{"compound": "orthorhombic MgSe2", "space_group": "Pnnm, orthorhombic", "method": "PET-OMat-S (machine-learned potential)", "average κ_L at 300 K [W/m-K]": 5.651, "isotropic average of the lattice thermal conductivity tensor at 300 K in the absence of isotopic disorder [W/m-K]": 5.914}
{"compound": "trigonal Tl2Ga2S3Te", "space_group": "P3m1, trigonal", "system": "at 0.5 GPa", "method": "r2SCAN+D3(BJ)", "change in cell volume [%]": -1.711}
{"compound": "omega-phase niobium", "system": "+3% uniaxial strain along [1-100], other dimensions held", "method": "HSEsol", "theoretical electronic band gap [eV]": 0.00, "expt.": "unstrained Nb (phase not stated): band gap = 0 eV (a metal, no gap)"}
{"compound": "cubic Cu3Ni", "space_group": "Fm-3m, cubic", "method": "RPA@r2SCAN", "heat of formation [eV atom⁻¹]": 0.06}
{"compound": "D022 titanium trialuminide", "space_group": "I4/mmm, tetragonal", "method": "r2SCAN meta-GGA", "electronic density of states near the Fermi level (within about 0.2 eV) [states/eV per atom]": 0.406, "mean magnitude of the group velocity on the Fermi surface [10⁵ m/s]": 5.016, "arithmetic mean of the Voigt and Reuss shear moduli [GPa]": 97.04, "E_Hill [GPa]": 227.5, "C11 [GPa]": 210.3, "C12 [GPa]": 92.40, "expt.": "shear modulus = 93 GPa (tI8, polycrystal, average of single-crystal constants), Young's modulus = 217 GPa, C11 = 217.7 GPa (tetragonal, single crystal), C12 = 57.7 GPa (tetragonal, single crystal)"}
{"compound": "tetragonal Sr2NbO4", "space_group": "I4/mmm, tetragonal", "system": "at 20 GPa", "method": "r2SCAN meta-GGA", "cell length a [Å]": 3.869, "cell parameter along the c axis [Å]": 12.21, "density ρ [g/cc]": 6.035, "mean nearest-neighbor separation [Å]": 2.063, "shortest Sr–neighbor distance in the first coordination shell [Å]": 2.291, "distance from Sr to its farthest first-shell neighbor [Å]": 2.291}
{"compound": "LiAgGeO3", "space_group": "P212121", "method": "HSE06 hybrid DFT", "heat of formation [eV atom⁻¹]": -1.42}
{"compound": "hexagonal Eu2Cu2SiGe", "space_group": "P-6m2, hexagonal", "system": "on the lattice of Ca2Cu2SiGe", "method": "HSE06 hybrid DFT", "remark": "doubtful: it relaxed to a cell whose proportions differ from the given one's by over 8%", "magnetic moment [μ_B/atom]": 2.30}
{"compound": "orthorhombic BeCdSe2", "space_group": "Pmc21, orthorhombic", "method": "HSE06 hybrid DFT", "theoretical minimum direct band gap [eV]": 2.506, "hole conductivity effective mass (directional harmonic mean) [m_e]": 0.432}
{"compound": "cubic LiYAuAl", "space_group": "F-43m, cubic", "method": "MACE-MPA-0 (machine-learned potential)", "arithmetic mean of the Voigt and Reuss shear moduli [GPa]": 32.19, "E_Hill [GPa]": 86.02, "C11 [GPa]": 128.3, "C12 [GPa]": 67.17, "C44 [GPa]": 33.30, "Hill-averaged Poisson ratio": 0.336}
{"compound": "Ca2CuO3", "space_group": "Immm", "system": "+1.5% uniaxial strain along [001], other dimensions held", "method": "DFT (PBEsol)", "minimum optical phonon frequency ω_min at the Γ point (imaginary modes negative) [cm^-1]": 159.3}
{"compound": "trigonal KSbS2", "space_group": "P-3m1, trigonal", "method": "DFT-LDA", "theoretical electronic band gap [eV]": 0.61, "expt.": "KSbS2 (C2/c): band gap = 1.67 eV (polycrystal, 300 K, database entry flagged as not calculated)"}
{"compound": "tetragonal TiRu2Ge", "space_group": "P4/mmm, tetragonal", "method": "PET-OMAD-S (machine-learned potential)", "V/N [Å³ per atom]": 13.6}
{"compound": "orthorhombic NbNi2", "space_group": "Immm, orthorhombic", "method": "vdW-DF-cx", "remark": "doubtful: the differences between the cells may be largely numerical noise or rounding; without LO-TO splitting", "highest phonon wavenumber at q = 0 (without LO–TO splitting) [cm^-1]": 259}
{"compound": "GaTeS", "space_group": "Cmcm", "system": "at 4.5 GPa", "method": "DFT (PBEsol)", "electronic density of states near the Fermi level (within about 0.2 eV) [states/eV per atom]": 0.306}
{"compound": "tetragonal Lu2TiNbGe2", "space_group": "P-4m2, tetragonal", "method": "HISS", "electronic density of states near the Fermi level (within about 0.2 eV) [states/eV per atom]": 0.426}